DFT results

As1 Sb1 Se1 Te2, freestanding sheet / PBE / lattice parameter a 4.106 angstrom / b 7.126 angstrom / mean distance to the closest neighbouring atom 2.849 angstrom / z<sub>max</sub> − z<sub>min</sub> of the atomic positions 6.923 angstrom
C2 Hf4 N3 Ti1 (R3m, no. 160), +1.5% strain applied along the [0001] axis / r2SCAN / lattice parameter a 3.199 angstrom / lattice parameter c 39.52 angstrom / density ρ 11.77 g/cc / mean distance to the closest neighbouring atom 2.245 angstrom / shortest Ti nearest-neighbour distance 2.195 angstrom / maximum distance from Ti to its first-shell neighbors 2.227 angstrom
TiCu (P-6m2) / PBEsol / lattice parameter a 2.649 angstrom / lattice parameter c 4.527 angstrom / density ρ 6.724 g/cc / mean distance to the closest neighbouring atom 2.649 angstrom / smallest separation between any copper atom and another atom 2.649 angstrom [experiment: TiCu (amorphous): density 6.25 g/cm³]
ordered W<sub>0.5</sub>Mo<sub>0.5</sub>N (Pmm2, no. 25), -0.75% strain applied along the [100] axis / r2SCAN / lattice parameter a 2.839 angstrom / b 2.878 angstrom / lattice parameter c 4.973 angstrom / density ρ 12.58 g/cc / mean distance to the closest neighbouring atom 2.170 angstrom / shortest Mo nearest-neighbour distance 2.179 angstrom
orthorhombic copper germanium selenide, (001)-plane biaxial strain: -0.5% / r2SCAN / lattice parameter a 3.966 angstrom / b 11.67 angstrom / lattice parameter c 5.574 angstrom / density ρ 5.621 g/cc / mean distance to the closest neighbouring atom 2.383 angstrom / shortest Ge nearest-neighbour distance 2.372 angstrom [experiment: Cu2GeSe3 (Imm2): a = 5.589, c = 5.485 Å (298 K, on the paper's own axes); unstrained Cu2GeSe3 (Imm2): density 5.65 g/cm³]
PdPbBi (I4mm), +1% biaxial strain in the (001) plane / PBE+D3(BJ) / lattice parameter a 3.396 angstrom / lattice parameter c 12.60 angstrom / density ρ 11.94 g/cc / mean distance to the closest neighbouring atom 2.954 angstrom / shortest Bi nearest-neighbour distance 2.923 angstrom / maximum distance from Bi to its first-shell neighbors 2.923 angstrom
cubic Laves phase ScAl<sub>2</sub>, under an applied pressure of 5 GPa / PBEsol / lattice parameter a 7.408 angstrom / density ρ 3.232 g/cc / mean distance to the closest neighbouring atom 2.770 angstrom / shortest Sc nearest-neighbour distance 3.071 angstrom / maximum distance from Sc to its first-shell neighbors 3.208 angstrom / ΔV/V -4.781 % [experiment: ScAl2 (Cu2Mg type, Fd-3m) at ambient pressure: a = 7.58 Å; ScAl2 (Fd-3m) at ambient pressure: density 3.017 g/cm³ (X-ray density)]
La1 Mn1 Si2 (Cmcm, no. 63), (100)-plane biaxial strain: -3% / PBEsol / lattice parameter a 4.220 angstrom / b 16.99 angstrom / lattice parameter c 3.872 angstrom / density ρ 5.982 g/cc / mean distance to the closest neighbouring atom 2.497 angstrom / shortest La nearest-neighbour distance 3.069 angstrom [experiment: La1 Mn1 Si2 (Cmcm): a = 4.191, b = 17.68, c = 4.073 Å (powder X-ray diffraction, on the paper's own axes)]
Pt2 S2 Se1 Te1 (Cm, no. 8), -3% strain applied along the [010] axis / PBE+D3(BJ) / lattice parameter a 11.72 angstrom / b 3.636 angstrom / lattice parameter c 12.01 angstrom / density ρ 9.320 g/cc / mean distance to the closest neighbouring atom 2.469 angstrom / shortest S nearest-neighbour distance 2.394 angstrom
Cd2Zn6S6TeSe (Pm), +2% biaxial strain in the (100) plane / PBEsol / lattice parameter a 6.734 angstrom / b 4.033 angstrom / lattice parameter c 13.49 angstrom / density ρ 4.682 g/cc / mean distance to the closest neighbouring atom 2.390 angstrom / shortest Te nearest-neighbour distance 2.563 angstrom
As2 In4 P1 Sb1 (Amm2, no. 38) / PBE / lattice parameter a 4.415 angstrom / b 8.846 angstrom / lattice parameter c 12.49 angstrom / density ρ 5.188 g/cc / mean distance to the closest neighbouring atom 2.657 angstrom
Sn3GeO4 (C2/m), at 3 GPa / rev-vdW-DF2 / lattice parameter a 23.11 angstrom / b 4.486 angstrom / lattice parameter c 5.042 angstrom / density ρ 6.407 g/cc / mean distance to the closest neighbouring atom 2.074 angstrom / shortest Ge nearest-neighbour distance 1.914 angstrom
Cd1 Mg1 O3 Zn1 (Cm, no. 8), +3% strain applied along the [001] axis / PBEsol / lattice parameter a 11.04 angstrom / b 3.281 angstrom / lattice parameter c 4.864 angstrom / density ρ 5.246 g/cc / mean distance to the closest neighbouring atom 2.008 angstrom / shortest O nearest-neighbour distance 1.964 angstrom
Cu1 Li2 Na1 O2 (I4mm, no. 107), (001)-plane biaxial strain: -1.5% / PBEsol / lattice parameter a 3.562 angstrom / lattice parameter c 10.74 angstrom / density ρ 3.228 g/cc / mean distance to the closest neighbouring atom 1.930 angstrom / shortest Cu nearest-neighbour distance 1.786 angstrom / maximum distance from Cu to its first-shell neighbors 1.822 angstrom
Si2VMo2N5 (R3m) / PBEsol / lattice parameter a 2.756 angstrom / lattice parameter c 39.85 angstrom / density ρ 7.016 g/cc / mean distance to the closest neighbouring atom 1.976 angstrom / shortest V nearest-neighbour distance 2.053 angstrom / maximum distance from V to its first-shell neighbors 2.222 angstrom
B1 Ni4 Y1 (P6/mmm, no. 191) / PBEsol / lattice parameter a 4.915 angstrom / lattice parameter c 6.868 angstrom / density ρ 7.731 g/cc / mean distance to the closest neighbouring atom 2.228 angstrom / shortest Y nearest-neighbour distance 2.838 angstrom / maximum distance from Y to its first-shell neighbors 3.434 angstrom
Mo1 S4 Ti1 (P-6m2, no. 187), -0.75% strain applied along the [1-100] axis / PBE+D3(BJ) / lattice parameter a 3.203 angstrom / lattice parameter c 11.86 angstrom / density ρ 4.265 g/cc / mean distance to the closest neighbouring atom 2.405 angstrom / shortest Ti nearest-neighbour distance 2.403 angstrom / maximum distance from Ti to its first-shell neighbors 2.404 angstrom
TaNbN2 (P-6), +3% uniaxial strain along [0001] / PBEsol / lattice parameter a 5.150 angstrom / lattice parameter c 5.953 angstrom / density ρ 11.00 g/cc / mean distance to the closest neighbouring atom 2.074 angstrom / shortest Nb nearest-neighbour distance 2.175 angstrom / maximum distance from Nb to its first-shell neighbors 2.181 angstrom
CrMoN2 (Pmm2), +2% biaxial strain in the (001) plane / PBE / lattice parameter a 2.785 angstrom / b 2.850 angstrom / lattice parameter c 4.758 angstrom / density ρ 7.737 g/cc / mean distance to the closest neighbouring atom 2.111 angstrom / shortest Cr nearest-neighbour distance 2.095 angstrom
Be1 Te4 Zn3 (Cm, no. 8), 42% unlike-species pairs, Cm ordering / PBE / lattice parameter a 14.15 angstrom / b 4.266 angstrom / lattice parameter c 7.408 angstrom / density ρ 5.394 g/cc / mean distance to the closest neighbouring atom 2.562 angstrom
HfZrGe2O8 (C2/m), +1.5% uniaxial strain along [010] / PBE / lattice parameter a 9.365 angstrom / b 6.256 angstrom / lattice parameter c 4.683 angstrom / density ρ 6.575 g/cc / mean distance to the closest neighbouring atom 1.963 angstrom / shortest Hf nearest-neighbour distance 2.063 angstrom
Cr9 La1 Si4 (I4/mcm, no. 140) / PBE / lattice parameter a 8.044 angstrom / lattice parameter c 11.86 angstrom
graphane (CH) (P-3m1, no. 164) / PBE+D3(BJ) / lattice parameter a 2.531 angstrom / lattice parameter c 4.560 angstrom / density ρ 1.708 g/cc / mean distance to the closest neighbouring atom 1.109 angstrom / shortest C nearest-neighbour distance 1.109 angstrom / maximum distance from C to its first-shell neighbors 1.109 angstrom
Re1 S1 Se1 (P-1, no. 2), (001)-plane biaxial strain: -1% / PBE+D3(BJ) / lattice parameter a 6.398 angstrom / b 6.498 angstrom / lattice parameter c 6.985 angstrom / density ρ 8.737 g/cc / mean distance to the closest neighbouring atom 2.410 angstrom / shortest Se nearest-neighbour distance 2.472 angstrom
ordered Zr<sub>0.4</sub>Ti<sub>0.6</sub>N (R-3m, no. 166), (0001)-plane biaxial strain: -0.5% / PBE / lattice parameter a 3.098 angstrom / lattice parameter c 38.12 angstrom / density ρ 6.227 g/cc / mean distance to the closest neighbouring atom 2.174 angstrom / shortest Ti nearest-neighbour distance 2.152 angstrom / maximum distance from Ti to its first-shell neighbors 2.154 angstrom
InGaAl2As2Sb2 (Pm), +1.2% biaxial strain in the (001) plane / r2SCAN / lattice parameter a 7.465 angstrom / b 4.309 angstrom / lattice parameter c 7.376 angstrom / density ρ 4.693 g/cc / mean distance to the closest neighbouring atom 2.572 angstrom / shortest Al nearest-neighbour distance 2.492 angstrom
potassium hexabromostannate (K<sub>2</sub>SnBr<sub>6</sub>) (Fm-3m, no. 225), under an applied pressure of 2 GPa / LDA / lattice parameter a 10.01 angstrom / density ρ 4.482 g/cc / mean distance to the closest neighbouring atom 2.784 angstrom / average distance from the Sn site to its 6 nearest neighbors 2.568 angstrom [experiment: K2SnBr6 (J1_1 (K2PtCl6 type), Fm-3m) at ambient pressure: a = 10.5 Å (diffraction); K2SnBr6 (phase not stated) at ambient pressure: density 3.783 g/cm³]
La4 N2 O3 (P-6m2, no. 187), under an applied pressure of 4.5 GPa / PBE / lattice parameter a 7.227 angstrom / lattice parameter c 3.518 angstrom / density ρ 6.590 g/cc / mean distance to the closest neighbouring atom 2.422 angstrom / shortest N nearest-neighbour distance 2.682 angstrom / maximum distance from N to its first-shell neighbors 2.776 angstrom
O4 Ti1 V1, freestanding sheet, -0.75% in-plane uniaxial strain perpendicular to the shortest lattice vector / PBEsol / lattice parameter a 2.915 angstrom / b 5.037 angstrom / mean distance to the closest neighbouring atom 1.932 angstrom / z<sub>max</sub> − z<sub>min</sub> of the atomic positions 1.950 angstrom / shortest Ti nearest-neighbour distance 1.950 angstrom / maximum distance from Ti to its first-shell neighbors 1.962 angstrom
As1 Cd2 Cl1 (P3m1, no. 156), +1% strain applied along the [0001] axis / PBEsol / lattice parameter a 4.426 angstrom / lattice parameter c 6.824 angstrom / density ρ 4.808 g/cc / mean distance to the closest neighbouring atom 2.604 angstrom / shortest Cd nearest-neighbour distance 2.538 angstrom / maximum distance from Cd to its first-shell neighbors 2.777 angstrom
Mn2 Ni1 O3 (P-3m1, no. 164) / PBEsol / lattice parameter a 3.078 angstrom / lattice parameter c 7.196 angstrom / density ρ 6.089 g/cc / mean distance to the closest neighbouring atom 2.130 angstrom / shortest O nearest-neighbour distance 2.116 angstrom / maximum distance from O to its first-shell neighbors 2.197 angstrom
scandium tantalate (ScTaO<sub>4</sub>) (Cmc2<sub>1</sub>, no. 36), under an applied pressure of 10 GPa / r2SCAN / lattice parameter a 3.704 angstrom / b 14.95 angstrom / lattice parameter c 5.094 angstrom / density ρ 6.828 g/cc / mean distance to the closest neighbouring atom 1.933 angstrom